MACE-MPA-0 (machine-learned potential) gives wurtzite-stannite Cu₂CdSiS₄ (at p = 5 GPa) a volume of 18.5 Å³ per atom. As measured, Cu2CdSiS4 (Pmn21) at ambient pressure has a volume of 19.24 Å³/atom (diffraction).
HSE06 hybrid DFT predicts that Au4SnIn (Cmmm) has a volume of 19.7 Å³ per atom.
r2SCAN+rVV10 predicts that SrRu₂O₆ (strontium ruthenium oxide) (#162) (+1.6% isotropic strain within the (10-10) plane) has a volume of 13.6 Å³ per atom.
PET-MAD-S 1.6 (machine-learned potential) gives inverse perovskite Sc₃AlC a volume of 18.2 Å³ per atom.
r2SCAN+SOC gives SrPd₂GaP (strontium palladium gallium phosphide) (#107) a volume of 18.8 Å³ per atom.
HISS gives intermetallic ScAg₂In₄ (#123) a volume of 22.1 Å³ per atom.
DFT-LDA gives MgYAu2Cd2 (P-3m1) a volume of 19.7 Å³ per atom.
DFT (PBEsol) predicts that Sr₃SbBr₃ (#221) has a volume of 36.6 Å³ per atom.